Computed values

formula	symmetry	system	functional	volume [Å³ per atom]	measured
WS2	#194	+2.4% biaxial strain parallel to (0001)	DFT-LDA	17.7	unstrained WS2 (P63/mmc): volume 17.68 Å³/atom (diffraction)
Sr2HfZrO6	P21/c	+1.6% biaxial strain in the (001) plane	MACE-MPA-0 (machine-learned potential)	14.4	-
TiSiC2	#156	P3m1 chemical order, 25% hetero-pairs	DFT (PBE)	11.8	-
zeta′-Au5Sn	-	-3% uniaxial strain parallel to [1-100]	DFT-LDA	17.3	unstrained Au5Sn (R32): volume 17.88 Å³/atom (diffraction)
TaW3Si8	#71	-	DFT (PBE)	13.9	-
CdHgTe2	#156	-	PET-OMAD-S (machine-learned potential)	34.4	-
KLi2CrO3	#62	-	PBE+U	12.7	-
ZrAl8	#139	-	PET-OMat-S (machine-learned potential)	17.1	-
SrTiSi2	#26	at p = 2 GPa	DFT (PBEsol)	21.0	-
baddeleyite-type TiO2	#14	-	DFT-LDA	9.3	volume 8.68 Å³/atom (diffraction)
4H-SiC	#186	at p = 15 GPa	CHGNet 0.3.0 (machine-learned potential)	9.8	SiC (24-layer polytype, R3m) at ambient pressure: volume 10.37 Å³/atom (diffraction)
zinc-blende SiGe	#216	-	PET-OMAD-S (machine-learned potential)	21.2	-
Ge3Si	#160	-	DFT (PBE)	23.0	-
SiGe5P8	Cc	-	r2SCAN meta-GGA	21.7	-
PtNi3SiGe3	#6	-	DFT (PBEsol)	13.6	-
tetragonal PdO	P42/mmc	-	r2SCAN meta-GGA	12.5	volume 12.23 Å³/atom (diffraction)
rock-salt VC	Fm-3m	-	revPBE	9.1	volume 9.14 Å³/atom (diffraction)
Ga5AlAs6	#8	-	r2SCAN meta-GGA	22.8	-
BeZn2	Amm2	-	MACE-MPA-0 (machine-learned potential)	12.4	-
ZrSiO4	#216	-	DFT-LDA	22.9	ZrSiO4 (I41/amd): volume 10.90 Å³/atom (diffraction)
β-NiAl	-	-	MEAM (force field)	11.9	volume 11.96 Å³/atom (diffraction)
Os3NiSb3As5	#6	-1% biaxial strain parallel to (001)	PET-OMat-S (machine-learned potential)	18.7	-
Ba2BiTaO6	#38	-	MACE-MPA-0 (machine-learned potential)	17.3	-
OsPb	P213	-	PET-MAD-S 1.6 (machine-learned potential)	18.9	-
BiCoS3	#99	+2% uniaxial strain parallel to [001]	DFT (PBEsol)	19.4	-
SrCaRu2O6	I-42m	+1.5% uniaxial strain along [100]	SevenNet-l3i5 (machine-learned potential)	12.2	-
ilmenite-type ZnSnO3	R-3	+1.5% biaxial strain in the (0001) plane	PET-OMat-S (machine-learned potential)	12.1	-
Cd2HgTe3	#119	-0.8% biaxial strain parallel to (001)	DFT (PBEsol)	34.2	-
MgSiP2O8	#38	-	r2SCAN meta-GGA	10.1	-
Cd2SSe	#115	-2.4% biaxial strain parallel to (001)	PET-OMAD-S (machine-learned potential)	26.0	-
WGeSi	#8	+1% uniaxial strain parallel to [010]	DFT-LDA	14.0	-
Bi2O3	#164	at p = 4.5 GPa	PET-OMAD-S (machine-learned potential)	14.6	Bi2O3 (P-421c) at ambient pressure: volume 16.88 Å³/atom (diffraction)